Simulation summary

With GGA-PBEsol, we obtain for PtNi3Ge4 (space group Pm) an energy of formation of -0.40 eV per atom. Calculations on MoPd₃Si₃W₂ (space group I4mm) with r²SCAN yield an energy of formation of 0.01 eV per atom. With r²SCAN, we obtain for CdGeLi₂ (space group P6̄m2) an energy of formation of 0.16 eV per atom. With LAK, we obtain for IrSi₄Ti₃ (space group Pm) (remark: doubtful: it includes the strain energy of another functional's geometry) an energy of formation of -0.59 eV per atom. Calculations on Co₂PtRuSi₄ (space group R3̄m) with GGA-PBE yield an energy of formation of -0.35 eV per atom. Calculations on ordered Si₀.₅Ge₂.₅P₄ (space group Pm) with r²SCAN yield an energy of formation of 0.21 eV per atom. With r²SCAN+D3(BJ)-ATM, we obtain for O₄TiV (space group I4̄m2) (started as F222) (remark: doubtful: it includes the strain energy of another functional's geometry) an energy of formation of -2.93 eV per atom. Calculations on As₂InLi₃Mo₂O₁₄ (space group P1̄) with GGA-PBE yield an energy of formation of -1.78 eV per atom. Calculations on manganese(II) telluride (space group P6₃/mmc) with PET-OMat-S (machine-learned potential) (remark: doubtful: it relaxed to a cell whose proportions differ from the given one's by over 8%) yield an energy of formation of -0.12 eV per atom. As measured, it has a formation enthalpy of -109 kJ/mol (at 298 K, from electromotive forces at 300–450 K). With GGA-PBEsol, we obtain for CuGeO₄Zn₂ (space group R3m) an energy of formation of -1.11 eV per atom. Calculations on Sc4O4TeSe (space group Cmmm) with GGA-PBEsol yield an energy of formation of -2.90 eV per atom. Calculations on ordered ScSbS₁.₅Te₁.₅ (space group Cm) with GGA-PBE (remark: doubtful: it includes the strain energy of another functional's geometry) yield an energy of formation of -0.85 eV per atom. With GGA-PBEsol, we obtain for C₂SiV (space group P6₃mc) (remark: doubtful) an energy of formation of 0.09 eV per atom. With SevenNet-l3i5 (machine-learned potential), we obtain for Al4HfZrC5 (space group R3m) an energy of formation of -0.44 eV per atom. Calculations on PbZr3C2Ge2 (space group Cmm2) with r²SCAN yield an energy of formation of 0.04 eV per atom. With PET-OMat-S (machine-learned potential), we obtain for Al₂N₄SiZn (space group Pm) an energy of formation of -1.08 eV per atom. Calculations on O₆PtSr₃Zn (space group R3̄c) with GGA-PBE yield an energy of formation of -2.03 eV per atom. With MACE-MPA-0 (machine-learned potential), we obtain for Pb3Se2Te (space group C2/c) an energy of formation of -0.51 eV per atom. Calculations on AgAuPb₂ (space group Fm3̄m) with MACE-MPA-0 (machine-learned potential) yield an energy of formation of 0.04 eV per atom. With GGA-PBE, we obtain for Mo3Co (space group P4/mmm) an energy of formation of 0.17 eV per atom. Calculations on Mn₃Ni₃Sn₂ (space group P4mm) with PET-OMat-S (machine-learned potential) yield an energy of formation of -0.04 eV per atom. Calculations on AlGa₂N₄Sb (space group P4̄2m) with LDA (remark: doubtful: it includes the strain energy of another functional's geometry) yield an energy of formation of -0.42 eV per atom. Calculations on CoPb (space group Pm3̄m) with PET-OMat-S (machine-learned potential) yield an energy of formation of 0.57 eV per atom. Calculations on C₃Ta₂Ti (space group I4/mmm) with rSCAN (remark: doubtful: it includes the strain energy of another functional's geometry) yield an energy of formation of -0.90 eV per atom.